First-principles data

According to HSE, cubic dimagnesium germanide has a computed minimum direct band gap of 1.721 eV. In experiments on Mg2Ge (Fm-3m), the smallest direct gap is 1.64 eV (antifluorite, E0 transition at k = 0, tentative assignment, electroreflectance).
According to HSE, TaWCo6 in Pmm2 (-2% biaxial strain in the (001) plane) (remark: doubtful: the cells may be in different spin or electronic states, so their differences needn't come from the stated change) has a DOS near E$_{F}$ (about ±0.2 eV) of 0.427 states/eV per atom, a spin polarization near the Fermi level of -20.56 % and a largest local spin magnetic moment μ$_{spin}$ of 1.483 Bohr magnetons.
At the HSE level, orthorhombic KNa$_{4}$Cl$_{5}$ in Immm shows a crystallographic density D$_{x}$ of 2.084 g/cm3, an average nearest-neighbor distance ⟨d$_{NN}$⟩ of 2.830 Å, a length of lattice vector a of 4.069 Å, a unit cell dimension b of 5.879 Å, a length of lattice vector c of 20.54 Å and an average of the 6 shortest interatomic distances from the Cl site of 2.909 Å.
According to r²SCAN, triclinic C$_{8}$H$_{9}$NSe in P$\bar{1}$ (external pressure of 1 GPa) has a computed energy band gap of 2.1 eV.
At the HSE level, tetragonal Zn$_{4}$Se$_{2}$STe in I$\bar{4}$2m shows a computed minimum direct band gap of 2.401 eV.
At the WC level, HfMnGa in I4mm (remark: doubtful: it includes the strain energy of another functional's geometry) shows a ΔH$_{f}$ of -0.2 eV per atom.
At the r²SCAN level, tetragonal Mo$_{5}$Ni$_{4}$ in I4/mmm shows a DOS near E$_{F}$ (about ±0.2 eV) of 0.870 states/eV per atom.
According to rVV10, monoclinic C$_{6}$H$_{4}$BrNO in P2$_{1}$ (external pressure of 3 GPa) has a V/N of 10 Å3/atom. Experimentally, C6H4BrNO (P21) at ambient pressure has a volume of 11.84 Å³/atom (100 K, diffraction).
At the r²SCAN level, tetragonal CaMnSb$_{2}$ in P4/nmm (under biaxial strain of -1.5% in the (001) plane) shows a length of lattice vector a of 4.271 Å, a length of lattice vector c of 11.24 Å, a crystallographic density D$_{x}$ of 5.482 g/cm3, an average nearest-neighbor distance ⟨d$_{NN}$⟩ of 2.951 Å, a minimum distance from Sb to its nearest neighbors of 2.745 Å and a longest Sb–X distance (X = first-shell neighbor) of 3.294 Å. In the lab, unstrained CaMnSb2 (SrZnSb2 type, Pnma) shows a density of 5.43 g/cm³ (single crystal, X-ray density, X-ray diffraction).
At the HSE12 level, trigonal SnGe$_{4}$Pb$_{7}$ in P3m1 shows a computed energy band gap of 0.0 eV.
At the GGA-PBEsol level, tetragonal BeCu$_{2}$GeS$_{4}$ in I$\bar{4}$ (under biaxial strain of -1% in the (001) plane) shows a V/N of 17 Å3/atom.
At the HSE level, hexagonal Sc$_{3}$CoIn in P6$_{3}$/mmc ([1$\bar{1}$00] axis strained uniaxially by -2.4%) shows a DOS near E$_{F}$ (about ±0.2 eV) of 0.630 states/eV per atom.